First-principles data

Calculations on corundum-type gallium(III) oxide with DFT (PBEsol) yield a static relative permittivity of 15.0. In the lab, Ga2O3 (alpha, corundum, R-3c) shows a static permittivity of 18.01 (film, along c, 300 K, infrared ellipsometry with LST relation).